- chalcopyrite LiGaSe<sub>2</sub>: r²SCAN ε(0) 8.0
- Hf2Sn3S10 in P-3m1, +1.8% shear strain between [11-20] and [0001]: DD-r²SCANH+SOC calculated energy band gap 2.21 eV
- In<sub>3</sub>Al<sub>2</sub>NP<sub>4</sub> in No. 44: r²SCAN electron band mass 0.14 m_e
- BeGeN2 in I-42d: TPSS volume 9.5 Å³ per atom
- YTaAl in No. 129: r²SCAN+SOC volume 22.6 Å³ per atom
- Pb<sub>3</sub>Te<sub>4</sub> in No. 166: HSE03 density of states within about 0.2 eV of the Fermi energy 0.517 states/eV per atom
- Sr<sub>2</sub>MgZn in No. 123, +2.25% shear deformation between [100] and [001]: PBEsol+SOC density of states within about 0.2 eV of the Fermi energy 0.751 states/eV per atom, avg. Fermi velocity v<sub>F</sub> 4.232 10⁵ m/s, E<sub>strain</sub> 1.134 meV per atom, shearing stress (τ) 0.512 GPa
- La4Hg3Ga in R-3m: r²SCAN+SOC volume 28.9 Å³ per atom
- CaMgBiH in No. 129: HSE unit cell dimension a 4.429 angstrom, c 8.984 angstrom, density 5.171 g/cm3, ⟨d<sub>NN</sub>⟩ 2.674 angstrom
- rocksalt GaN in No. 225: GGA-PBEsol (remark: without LO-TO splitting) highest Γ-point phonon frequency 242 1/cm [measured: GaN (F-43m): highest zone-centre phonon = 552 cm⁻¹]
- HgSnSe in P3m1: HISS volume 29.1 Å³ per atom
- Nb2MoAu2 in I4/mmm: GGA-PBEsol C<sub>33</sub> 301.3 GPa, C<sub>44</sub> 71.50 GPa, intraband plasma frequency ω<sub>p</sub> (isotropic average) 3.732 eV, unscreened plasma energy in the basal plane 3.441 eV, c-axis Drude plasma frequency 4.254 eV, (ρλ)_avg over directions 15.65 10⁻¹⁶ Ω m²
- KHCl<sub>2</sub> in No. 166: GGA-PBEsol C<sub>33</sub> 23.81 GPa, C<sub>44</sub> 1.36 GPa, ν<sub>VRH</sub> 0.415, longitudinal wave velocity of the polycrystalline aggregate 3.165 km/s, polycrystalline shear wave velocity 1.203 km/s, θ<sub>D</sub> from elastic constants 130.4 K
- Hf2AlC in R-3m: HSE density of states within about 0.2 eV of the Fermi energy 0.203 states/eV per atom, avg. Fermi velocity v<sub>F</sub> 7.544 10⁵ m/s
- AuCuGa<sub>2</sub>O<sub>4</sub> in No. 187, lattice parameters set to AgCuGa<sub>2</sub>O<sub>4</sub> values: WC calculated smallest valence-to-conduction band gap at the same k-point 1.244 eV
- Al<sub>2</sub>SSe<sub>2</sub> in No. 9: GGA-PBEsol lowest optical phonon frequency at Γ (imaginary shown as negative) 66.21 1/cm, average ε<sub>∞</sub> 5.816, static refractive index n(0) averaged over directions 2.412
- Cd<sub>2</sub>PbS<sub>2</sub>Se in No. 1: HLE16 electron band mass 0.32 m_e
- RbIrS<sub>2</sub> in No. 160: HSE calculated smallest valence-to-conduction band gap at the same k-point 2.475 eV
- ScMnFe<sub>3</sub>Co in No. 160: LDA magnetic moment per atom 1.71 μB/atom
- WC-type TaC in No. 187, +1.12% shear deformation between [11-20] and [1-100]: rSCAN density of states within about 0.2 eV of the Fermi energy 0.799 states/eV per atom, avg. Fermi velocity v<sub>F</sub> 3.754 10⁵ m/s
- Zr<sub>2</sub>CrN in No. 166: SevenNet-0 (machine-learned potential) bulk modulus 103 GPa
- BaSrTiNbO<sub>6</sub> in No. 216, lattice parameters set to BaSrZrNbO<sub>6</sub> values: GGA-PBEsol electron-phonon interaction constant lambda 0.262, electron mean free path at 300 K 7.582 nm
- chalcopyrite ZnSnAs<sub>2</sub> in No. 122, biaxial ε<sub>∥</sub> = +0.5%, (001) plane: HSE volume 25.6 Å³ per atom [measured: unstrained ZnSnAs2 (I-42d): volume = 25.04 Å³/atom (diffraction)]
- GeTiO<sub>4</sub> in No. 47: r²SCAN density 5.164 g/cm3, ⟨d<sub>NN</sub>⟩ 1.908 angstrom, unit cell dimension a 2.902 angstrom, b 6.392 angstrom, c 6.396 angstrom, avg. NN distance at the Ti site (6 neighbors) 1.940 angstrom
- NaCdIrH<sub>6</sub> in No. 216: BLYP+D3(BJ)+SOC volume 9.0 Å³ per atom
- RbLiSe in No. 129, lattice parameters set to KLiSe values: HSE calculated energy band gap 3.82 eV
- Na2H6GeO6 in R-3: GGA-PBEsol lowest optical phonon frequency at Γ (imaginary shown as negative) 110.1 1/cm, average ε<sub>∞</sub> 2.812, static refractive index n(0) averaged over directions 1.677, birefringence Δn (n<sub>e</sub> − n<sub>o</sub>) 0.037
- Ga<sub>2</sub>AlP<sub>2</sub>As in No. 119, at a pressure of 3 GPa: HSE calculated smallest valence-to-conduction band gap at the same k-point 2.336 eV
- Ba<sub>2</sub>Ca<sub>2</sub>SiGeSe<sub>8</sub> in No. 6: GAM formation energy from the elements -1.12 eV per atom
- SrRuCdH<sub>6</sub> in No. 8: GGA-PBEsol (remark: doubtful: it relaxed to a cell whose proportions differ from the given one's by over 8%) bulk modulus 41 GPa
- PbCd<sub>2</sub>SeTe<sub>2</sub> in No. 8, uniaxial strain ε = -1.5% along [010]: GGA-PBEsol volume 35.1 Å³ per atom
- BaFe<sub>2</sub>C<sub>2</sub> in No. 139, biaxial ε<sub>∥</sub> = -1.5%, (001) plane: GGA-PBEsol density of states within about 0.2 eV of the Fermi energy 0.786 states/eV per atom, E<sub>strain</sub> 7.129 meV per atom, avg. in-plane stress (+ = tension) -5.183 GPa